corundum-type Lu$_{2}$S$_{3}$, uniaxially strained by +2% along [11-20], zero transverse strain by optB88-vdW → calculated band gap 2.28 eV [observed: unstrained Lu2S3 (corundum, R-3c): band gap 3.18 eV]
Pb2ZrSnO6 in Pmm2, +1.5% uniaxial strain along [100], other dimensions held by DFT (PBE) → calculated band gap 2.48 eV
MoWS4 in P-6m2, +1% biaxial strain in the (0001) plane, other dimensions held by HSE06 hybrid DFT → calculated band gap 1.17 eV [observed: unstrained MoWS4 (alloy, P63/mmc): band gap 1.4 eV (photoluminescence at ambient conditions)]
cubic perovskite BaZrO$_{3}$ by HSE06@PBE → calculated band gap 4.97 eV [observed: band gap 5.3 eV (cubic perovskite)]
ScGaAlN3 in I4mm, +3% uniaxial strain along [110] by DFT (PBE) → calculated band gap 0.85 eV
HfZrS4 in P-3m1, -1.6% uniaxial strain along [1-100] by HSE06@PBE → calculated band gap 1.59 eV
Ge3Si in R3m, -2.25% biaxial strain in the (0001) plane by GFN1-xTB (tight binding) → calculated band gap 0.00 eV
CdZn2HgSe2Te2 in Cmm2, +4.5% shear strain between [010] and [100] by r2SCAN meta-GGA → calculated band gap 0.54 eV